Computed values

1. Tl2Cu2ZrSe4 (C2/m), +1% biaxial strain in the (001) plane: vdW-DF2 calculated smallest direct gap 0.251 eV
2. C16H8N2 (P-1), at 3 GPa: HSE06+D3 volume 9 Å³/atom; vs experiment: C16H8N2 (P-1) at ambient pressure: volume 10.40 Å³/atom (293 K, diffraction)